{"formula": "chalcopyrite cadmium germanium arsenide", "sg": "No. 122", "xc": "SCAN", "calculated VBM–CBM gap [eV]": 0.00, "observed": "band gap = 0.57 eV"}
{"formula": "Sr2PdO3", "sg": "No. 71", "case": "(001) surface, 12.7 Å thick film", "xc": "DFT (r2SCAN)", "calculated VBM–CBM gap [eV]": 0.64}
{"formula": "Li3Ga2AlO6", "sg": "No. 12", "xc": "PBE0@PBE", "calculated VBM–CBM gap [eV]": 7.03}
{"formula": "LiMgN", "case": "(101) film, about 12 Å thick", "xc": "rev-vdW-DF2", "calculated VBM–CBM gap [eV]": 1.18}